Computed values

According to r2SCAN, α-MnSe in Fm-3m has a volume of 19.9 Å^3/atom. As measured, it has a volume of 20.66 Å³/atom (diffraction). According to r2SCAN, MnOs3Al2 in P-3m1 has a modulus of rigidity (G) of 156 GPa and a Young's modulus of elasticity of 390 GPa. According to r2SCAN+U, Al$_{2}$MnO$_{4}$ in P4$_{1}$22, No. 91 has a thermal-conductivity-weighted median phonon mean free path Λ$_{50}$ at 300 K (Boltzmann transport, r2SCAN with Hubbard U) of 178.6 nm and a four-phonon contribution to the total scattering rate of heat-carrying phonons at 300 K (BTE, r2SCAN+U) of 2.5 %. At the r2SCAN level, WTaC$_{2}$ in P4/mmm, No. 123 shows an rms Fermi velocity of 8.90 10⁵ m/s, an intraband plasma frequency for a-axis polarisation of 8.53 eV, a ħω_p,b of 8.53 eV and an unscreened plasma frequency along c of 8.77 eV. According to r2SCAN+rVV10, Li2ScZrSb8O15N in C2 has a calculated density of 5.21 g/cm^3, a signed distance to the hull of all other phases (positive above) of 45 meV atom⁻¹ and an E$_{coh}$ of 4.85 eV atom⁻¹. At the r2SCAN+rVV10 level, the (100) face of Hf$_{4}$Pd$_{3}$BaO$_{12}$ in Im$\bar{3}$, No. 204 shows a specific surface energy of 2.77 J/m². At the r2SCAN level, kesterite SnZnAg$_{2}$Te$_{4}$ shows a calculated density of 5.87 g/cm^3, a signed distance to the hull of all other phases (positive above) of -11 meV atom⁻¹ and an E$_{coh}$ of 2.72 eV atom⁻¹. At the r2SCAN level, BiTm$_{6}$O$_{12}$ in R$\bar{3}$, No. 148 (remark: 4f moments left out) shows a net magnetization of 0.05 μB/atom. At the r2SCAN level, FeMnSi$_{4}$ in Cmce, No. 64 shows an incompressibility of 175 GPa. According to vdW-DF3-opt2, Nb$_{2}$Ti$_{2}$C$_{3}$Cl$_{2}$ in R$\bar{3}$m, No. 166 has a calculated density of 5.37 g/cm^3, a signed distance to the hull of all other phases (positive above) of 3 meV atom⁻¹ and a N(E$_{F}$) of 0.42 per eV per atom. At the HSE06 level, CdCu$_{2}$SiTeSe$_{3}$ in Cm, No. 8 shows a calculated direct band gap of 1.38 eV. At the HSE06+D3 level, HgCuTeI in Pmma, No. 51 shows a volume of 29.9 Å^3/atom. At the PBEsol level, Ga$_{2}$Ru$_{4}$NbTi in P4/mmm, No. 123 shows a volume of 14.0 Å^3/atom. According to optB86b-vdW, Pt2ZnGa in P4/mmm has a calculated density of 14.96 g/cm^3 and a N(E$_{F}$) of 0.222 per eV per atom. According to r2SCAN, GaMnLu in Pnma, No. 62 has a volume of 19.3 Å^3/atom. According to r2SCAN+rVV10, BiSbAs$_{2}$ in Pm, No. 6 has a volume of 27.1 Å^3/atom. According to r2SCAN+rVV10, the (20$\bar{1}$) face of AgTe$_{4}$ in C2, No. 5 has a specific surface energy of 0.25 J/m². According to MPB, on r2SCAN with the gap of HSE06, Ge2W2Mo3N4Te6S2 in P3 has a minimum pitch between two waveguides at 1550 nm of 938 nm. According to r2SCAN, ullmannite-type IrSbSe has a formation energy of -0.54 eV atom⁻¹. According to r2SCAN+D4, tetragonal scheelite BiVO4 in I41/a has a calculated density of 7.12 g/cm^3 and a signed distance to the hull of all other phases (positive above) of -69 meV atom⁻¹. As measured, BiVO4 (pucherite, Pbcn) has a density of 6.63 g/cm³ (calculated from unit cell, X-ray). At the r2SCAN level, W$_{2}$YSi$_{2}$C in P4/mmm, No. 123 shows a volume of 15.6 Å^3/atom. At the the Bethe-Salpeter equation (on r2SCAN's bands) level, CuSr$_{2}$O$_{2}$Cl in R$\bar{3}$m, No. 166 shows a Bethe-Salpeter binding energy E$_{b}$ of the first singlet exciton of 1.345 eV, an energy separation from S$_{1}$ to the first bright excitonic state of 65 meV, an offset above S$_{1}$ of the lowest singlet exciton that is not optically dark of 65 meV, a total oscillator strength of the first bright excitonic transition of 0.13 per nm³, a lowest bright exciton oscillator strength for optimally polarised light of 0.2 per nm³ and a singlet–triplet exchange splitting of the lowest exciton of 325.6 meV. At the HSE06 level, Zn$_{2}$GeSiN$_{4}$ in I$\bar{4}$, No. 82 shows a formation energy of -0.56 eV atom⁻¹. According to r2SCAN, the (120) face of RuP$_{4}$ in P2$_{1}$/c, No. 14 has a specific surface energy of 1.41 J/m². According to G0W0@r2SCAN, before the exciton, SnTh$_{5}$O$_{12}$ in Pca2$_{1}$, No. 29 has a calculated QP gap E$_{g}$ (G₀W₀, no e–h interaction) of 4.42 eV. At the r2SCAN level, the (30$\bar{3}$1) face of Os$_{3}$Re in P6$_{3}$/mmc, No. 194 shows a specific surface energy of 3.83 J/m². According to HSE06+D3, MoTe2 in R3m (remark: without LO-TO splitting) has a highest phonon wavenumber at q = 0 (without LO–TO splitting) of 309 1/cm. As measured, MoTe2 (P63/mmc) has a highest zone-centre phonon of 290 cm⁻¹ (micro-Raman). According to HSE06, Cu$_{6}$Th$_{3}$Ba$_{3}$Sb$_{8}$ in R3, No. 146 has a calculated direct band gap of 0.72 eV. At the PBEsol level, PdTb2BaO5 in #62 shows an incompressibility of 119 GPa. At the r2SCAN+rVV10 level, In$_{4}$LaRbI$_{8}$ in P1, No. 1 shows a volume of 39.5 Å^3/atom. According to r2SCAN, NbZr$_{3}$Sc$_{4}$N$_{8}$ in R$\bar{3}$m, No. 166 has a volume of 11.5 Å^3/atom. According to r2SCAN, ScSe in P$\bar{6}$m2, No. 187 has a site magnetic moment (max.) of 0.46 Bohr magnetons, a saturation magnetic polarisation J$_{s}$ of 0.25 T, an abs(P(E$_{F}$)) of 18 % and a min(E$_{non}$-FM) − E$_{FM}$ of 41.6 meV per magnetic atom.